| compound | symmetry | system | method | remark | formation energy [eV/atom] | observed |
|---|---|---|---|---|---|---|
| Ni2CuAl | Pmmn | - | mBEEF | - | -0.44 | Ni2CuAl (alloy, Pm-3m): formation enthalpy = -155.6 kJ/mol (high-temperature direct reaction calorimetry) |
| LaMgGa4 | P6/mmm | - | vdW-DF-cx | doubtful: it includes the strain energy of another functional's geometry | -0.46 | - |
| Ag4SeF2 | I4/mmm | - | SevenNet-l3i5+D3(BJ) (machine-learned potential) | - | -0.41 | - |
| K4Na2AsBi | P-6m2 | - | hybrid DFT (HSE06) | - | -0.43 | - |
| Zr2WAg | P4/mmm | - | N12 | - | 0.02 | - |
| BaTa3O8 | C2/m | - | DFT (LDA) | doubtful: it includes the strain energy of another functional's geometry | -3.10 | - |
| K5PtAuO2 | P4/mmm | - | AM05 | - | -0.74 | - |
| WMoS2Te2 | R3m | - | r²SCAN+D3(BJ) | - | -0.53 | - |
| Pb3SeTe2 | I4/mmm | - | DFT-PBEsol | - | -0.41 | - |
| antimony(III) oxide | C2/m | - | OFR2 | doubtful: it includes the strain energy of another functional's geometry | -1.17 | Sb2O3 (phase not stated): formation enthalpy = -708.8 kJ/mol, or -1.469 eV/atom (298 K) |
| CoPtNi2Si4 | Amm2 | Amm2 atomic arrangement with 50% mixed pairs | DFT-PBEsol | doubtful: it relaxed to a cell whose proportions differ from the given one's by over 8% | -0.43 | - |
| KClF6 | R-3m | - | SCAN | doubtful: it includes the strain energy of another functional's geometry | -1.29 | - |